HSE06+D3 predicts that arsenic(III) oxide (As₂O₃) in R3m, #160 has a volume per atom of 17.7 Å³ per atom. In experiments on As2O3 (P21/c), the volume is 15.41 Å³/atom (diffraction).
r²SCAN predicts that RhRu₂O₆ in P2₁/c, #14 has a volume per atom of 10.4 Å³ per atom.
r²SCAN gives Ga₂B₃ in P3̄m1, #164 a volume per atom of 13.6 Å³ per atom.
r2SCAN+rVV10 predicts that ZrMnP₂S in C2/m, #12 has a volume per atom of 15.9 Å³ per atom.
r²SCAN predicts that GaTaO2 in P-6m2 has a volume per atom of 12.3 Å³ per atom.
r2SCAN+U+rVV10 predicts that CrVF₇ in P1̄, #2 has a volume per atom of 12.3 Å³ per atom.
r²SCAN predicts that Y₂Re₃Mn₃Al₂B₂ in Cm, #8 has a volume per atom of 15.5 Å³ per atom.
r²SCAN gives TaMoFe₄ in F4̄3m, #216 a volume per atom of 13.2 Å³ per atom.
r²SCAN predicts that CsTi₂BiTe in I4mm, #107 has a volume per atom of 33.0 Å³ per atom.
r²SCAN predicts that Mo2CoSn in Pmmm has a volume per atom of 15.5 Å³ per atom.
r2SCAN+rVV10 gives Fe₃TaSe₅ in P2₁/m, #11 a volume per atom of 21.3 Å³ per atom.
r2SCAN+rVV10 gives Hf₂CO₄ in C2/m, #12 (NSP calculation) a volume per atom of 11.7 Å³ per atom.
r2SCAN+rVV10 gives ZnRuF₇ in C2/m, #12 a volume per atom of 12.5 Å³ per atom.
r²SCAN predicts that calcium sulphide (CaS) in P4/nmm, #129 (NSP calculation) has a volume per atom of 103.5 Å³ per atom. In the lab, CaS (Fm-3m) shows a volume of 23.03 Å³/atom (diffraction).
r²SCAN predicts that Zn₃O in C2, #5 has a volume per atom of 13.3 Å³ per atom.
r²SCAN gives Ti₃C in P6₃/mmc, #194 a volume per atom of 14.3 Å³ per atom.